Computed values

r2SCAN+U gives strontium cobalt oxide (Sr4Co4O9) (P2/m) a volume of 14.3 Å³/atom.

When Ag2CO3 (P21/m) is measured, the volume is 12.57 Å³/atom (diffraction). optB86b-vdW predicts that Ag2CO3 (P21/m) has a volume of 12.5 Å³/atom.